First-principles data

DFT-r2SCAN predicts that CsCl-type CaTl (Pm-3m) has a volume of 28.7 Å3/atom. When it is measured, the volume is 28.47 Å³/atom (diffraction).
MS2 predicts that CuGaAsCl (I212121) has an electron effective mass of 0.10 mₑ.